First-principles data

Crystal & Symmetry & Case & Theory & Volume [Å³/atom] & lab value \\
\hline
Zr$_4$Ni$_2$P$_5$ & P$\bar{3}$m1 & - & GGA-PBE & 16.7 & - \\
LaB$_6$ & Pm$\bar{3}$m & - & rev-vdW-DF2 & 10.2 & volume 10.26 Å³/atom (diffraction) \\
ordered Al$_{0.5}$Ga$_{0.5}$P & P$\bar{4}$m2 & P$\bar{4}$m2-ordered, unlike-pair fraction 67% & SevenNet-l3i5 (machine-learned potential) & 20.8 & - \\
In$_4$NP$_2$Sb & P$\bar{4}$m2 & - & GGA-PBE & 25.5 & - \\
WCrTe$_4$ & P$\bar{6}$m2 & - & rev-vdW-DF2 & 25.5 & - \\
Fe$_3$Co$_3$Si$_2$ & R3m & biaxially strained by +0.5% in the (0001) plane & LDA & 10.4 & - \\
rock-salt SnS & Fm-3m & - & GGA-PBE & 24.9 & volume 24.39 Å³/atom (diffraction) \\
In4NP2As & Amm2 & at 8 GPa & GGA-PBEsol & 21.2 & - \\
Cd4Se3Te & Cm & - & PET-OMAD-S (machine-learned potential) & 29.6 & - \\
ordered HgSe$_{0.5}$Te$_{0.5}$ & P3m1 & - & PET-OMat-S (machine-learned potential) & 33.9 & - \\
Na$_2$PtH$_6$ & Fm$\bar{3}$m & - & MACE-MPA-0 (machine-learned potential) & 11.1 & - \\
Ti$_2$Si$_3$C$_5$ & P3m1 & at p = 2 GPa & MACE-MPA-0 (machine-learned potential) & 11.5 & - \\